According to vdW-DF, NbSe3TeW (P3m1, No. 156) (biaxially strained by +1% in the (0001) plane) has a calculated E_gap of 0.00 eV.
According to DFT (PBE), ordered Cd0.5Zn0.5Te (P4/mmm, No. 123) has a V/N of 26.8 Å3/atom.
According to WC, B2 ScAg (Pm-3m) has an average DOS within approximately ±0.2 eV of the Fermi level of 0.832 states/eV per atom and an avg. Fermi velocity v_F of 4.425 10⁵ m/s.
At the DFT (PBEsol) level, LiZnPS4 (I-4) (-4.5% biaxial strain in the (001) plane, other dimensions held) shows an elastic strain energy of 19.80 meV atom⁻¹ and a mean biaxial stress (tension positive) of -3.600 GPa.
At the DFT (PBEsol) level, AsPd3 (I-4, No. 82) (biaxially strained by -1% in the (001) plane) shows an average DOS within approximately ±0.4 eV of the Fermi level of 0.424 states/eV per atom, an elastic strain energy of 1.333 meV atom⁻¹ and a mean biaxial stress (tension positive) of -1.505 GPa.
According to DFT-LDA, ordered AlP0.25As0.75 (Cc, No. 9) has a hole effective mass m_h* harmonically averaged over directions of 0.240 m_e.
At the PET-OMat-S+D3(BJ) (machine-learned potential) level, ordered SnS1.5Se0.5 (P3m1, No. 156) shows a V/N of 23.4 Å3/atom.
At the rigid-ion Morse (force field) level, O3SiZn (C2/m, No. 12) (+3% axial strain along [010] at fixed cross-section) (remark: doubtful: it relaxed to a cell whose proportions differ from the given one's by over 8%) shows an elastic strain energy of 7.634 meV atom⁻¹ and a uniaxial stress (tension positive) of 7.361 GPa.
At the DFT (PBEsol) level, CuSe (F-43m, No. 216) shows a density of 5.989 g cm⁻³, an avg. NN distance r_NN of 2.341 angstrom, an a of 5.407 angstrom and an average of the 4 shortest interatomic distances from the Cu site of 2.341 angstrom. Experimentally, CuSe (klockmannite, P63/mmc) has a density of 6.12 g/cm³ (from lattice constants, X-ray).
According to B3LYP+D3(BJ)-ATM, Cu2InO4Sc (C2/m, No. 12) has a calculated E_gap of 2.97 eV.
At the bond-order (force field) level, Cd3SeTe2 (P3m1, No. 156) (P3m1 atomic arrangement with 17% mixed pairs) shows an energy per atom referenced to the P3m1-ordered phase with 33% unlike pairs of 0.827 meV atom⁻¹.
At the DFT (PBEsol) level, ordered In0.8Ga0.2N (R-3m, No. 166) shows a density of 8.332 g cm⁻³, an avg. NN distance r_NN of 2.272 angstrom, an a of 3.230 angstrom, a unit cell dimension c of 39.65 angstrom and an average of the 6 shortest interatomic distances from the In site of 2.310 angstrom.
According to GFN1-xTB (tight binding), GeSi5 (P2/m, No. 10) (at a pressure of 1 GPa) has a conduction-band effective mass of 0.39 m_e.
At the r2SCAN meta-GGA level, Hf2N4WZr (P3m1, No. 156) (at a pressure of 5 GPa) shows a calculated E_gap of 0.00 eV.
At the PBE+D3 level, ordered Al0.5Ga0.5As (P4/mmm, No. 123) shows a bulk modulus of 80 GPa.
At the DFT (PBEsol) level, L10 CoPt (moments aligned ferromagnetically) shows a magnetic moment per atom of 1.11 μB/atom. Measurements on CoPt (P4/mmm) find a net moment of 1.2 μB/atom.
According to DFT (PBE), As4Nb5Ni4 (I4/m, No. 87) has a V/N of 14.8 Å3/atom.
At the PBE+D3(BJ)+SOC level, wurtzite GaN (P63mc) (+2% uniaxial strain along [0001]) shows a calculated E_gap of 1.86 eV. Experiment gives unstrained GaN (P63mc) a band gap of 3.39 eV (bulk).
At the DFT (PBEsol) level, BaPtSi3 (I4mm, No. 107) ([001] axis strained uniaxially by -0.5%) shows a mean transverse normal strain of 0.144 %.
According to DFT (PBE), a 2D sheet of SSeSn (lattice parameters set to PtSSe values) has a conduction band minimum below the vacuum level of 4.96 eV.
At the MACE-MPA-0 (machine-learned potential) level, AgAuGa2 (Fm-3m, No. 225) (lattice parameters set to AuScGa2 values) (remark: without LO-TO splitting) shows a highest Γ-point phonon frequency of 113 cm^-1.
According to DFT-LDA, hexagonal Si2W has an elastic modulus C44 of 149.4 GPa.
According to WC, TiScO3 (R3c) has a magnetic moment per atom of 0.15 μB/atom.
At the DFT (PBEsol) level, Mg2O6SnTi (R3, No. 146) shows a V/N of 10.8 Å3/atom.